DFT results

RuGa in Pnma was studied in PET-OMAD-S (machine-learned potential), where its average volume per atom equals 14.4 A^3/atom. Experiment gives RuGa (Pm-3m) a volume of 13.64 Å³/atom (diffraction).
Within SCAN, CsKH6HfO6 in R3 is found to have an average volume per atom of 11.7 A^3/atom.
Ga2AlSbAs2 in Cm (biaxial ε_∥ = -1%, (001) plane) was studied in r²SCAN, where its average volume per atom equals 24.4 A^3/atom.
Within PET-OMAD-S (machine-learned potential), YScN2 in C2/m is found to have an average volume per atom of 12.8 A^3/atom.